Calculated properties

[r2SCAN+U] Li17Mn7O22(SeO3) in Cm: density = 3.88 g/cm³, energy above competing phases = 65 meV/atom
[r2SCAN+rVV10] full-Heusler Rh2MnPb: magnetic moment = 1.26 μB per atom; vs lab value: saturation moment per atom 1.03 μB (saturation magnetisation)
[G0W0 from HSE06] cubic perovskite KNiF3: least direct gap within one spin by G0W0 from HSE06 = 8.84 eV, splitting of the conduction edge between the spins by G0W0 from HSE06 = 0.00 eV, band gap by G0W0 from HSE06 = 8.83 eV, splitting of the valence edge between the spins by G0W0 from HSE06 = 0.00 eV; vs lab value: band gap 6.2 eV (cubic perovskite, approximate value)
[DFT (r2SCAN)] Li4OsTaO7 in P1: density = 6.36 g/cm³, energy above competing phases = 47 meV/atom, cohesive energy = 5.46 eV/atom
[GW (G0W0 from r2SCAN)] Na2AuP in Cmcm, start: r²SCAN: calculated band gap = 0.95 eV
[DFT (r2SCAN)] SrHg in Fd-3m: bulk modulus = 35 GPa
[r2SCAN+rVV10] RbCuFeF6 in P1: volume = 15.0 Å³ per atom
[hybrid DFT (HSE06)] Cs2BiTaO6 in Fm-3m: calculated least direct gap = 1.32 eV, density = 8.55 g/cm³, energy above competing phases = 249 meV/atom